First-principles data

According to TPSS, Cs3SbAsBr9 (P3m1, No. 156) has an electron effective mass of 0.51 mₑ.
According to PET-OMat-S (machine-learned potential), BaPd2Bi2 (P4/mmm) has a ΔEf of -0.5 eV/atom.
At the PBEsol level, the barium lead tin selenide Ba2PbSnSe6 (P4/mmm, No. 123) shows a V/N of 31 Å³ per atom.
According to HSEsol, the indium gallium aluminum phosphide InGaAlP3 (P3m1, No. 156) has a calculated minimum direct band gap of 1.921 eV.
At the r²SCAN level, Ga4PAs3 (Amm2) (+3% biaxial strain in the (001) plane) shows a calculated Eg of 0.8 eV. When Ga4PAs3 (alloy, F-43m) is measured, the band gap is 1.72 eV (film, photoluminescence).
At the PET-OMAD-S (machine-learned potential) level, the silver indium gallium telluride Ag2InGaTe4 (Fmm2, No. 42) shows a V/N of 32 Å³ per atom.
According to AM05, potarite (PdHg) (P4/mmm, No. 123) (under biaxial strain of +4.5% in the (001) plane, other dimensions fixed) has a near-Fermi-level density of states (DOS, window half-width ≈ 0.2 eV) of 0.322 states/eV per atom, an average Fermi velocity of 8.543 10⁵ m/s, an energy relative to the unstrained structure of 56.47 meV/atom and an average in-plane stress (tensile positive) of 10.55 GPa.
At the rev-vdW-DF2 level, PtTe2 (P-3m1) (+3% uniaxial strain along [0001], other dimensions held) (remark: without LO-TO splitting) shows a highest Γ-point phonon frequency of 162 cm⁻¹.
At the r2SCAN+rVV10 level, NbPI (P-6m2, No. 187) (under biaxial strain of +1.5% in the (0001) plane, other dimensions fixed) shows a calculated Eg of 0.0 eV.
At the MACE-MPA-0 (machine-learned potential) level, HfCrCN (R3m, No. 160) shows a ΔEf of -0.8 eV/atom.
At the MS2 level, the cadmium zinc indium oxide CdZnIn4O8 (F-43m, No. 216) (remark: doubtful) shows a hole effective mass (harmonic mean over directions) of 3.462 mₑ.
According to r²SCAN, Sr2Cu3O4Cl2 (I4/mmm, No. 139) has a spin polarization near EF of 12.23 %.
At the r2SCAN+D3(BJ) level, the cadmium zinc chloride Cd2ZnCl6 (P-3m1, No. 164) (uniaxial strain ε = +4.5% along [11-20]) shows an electron effective mass of 0.38 mₑ.
According to PBE, the magnesium mercury zinc sulfide MgHg2Zn2S5 (Imm2, No. 44) has an electron effective mass of 0.13 mₑ.
At the RPBE level, KNbO3 (Amm2) (started as Amm2) shows a total energy with respect to the Pm-3m structure of -31.40 meV/atom.
At the rSCAN level, Ag2Cu2Al intermetallic (R3m, No. 160) (uniaxial strain ε = +1.2% along [0001]) (remark: doubtful: the k-mesh, or the interpolation on it, may be too coarse) shows a near-Fermi-level density of states (DOS, window half-width ≈ 0.2 eV) of 0.261 states/eV per atom.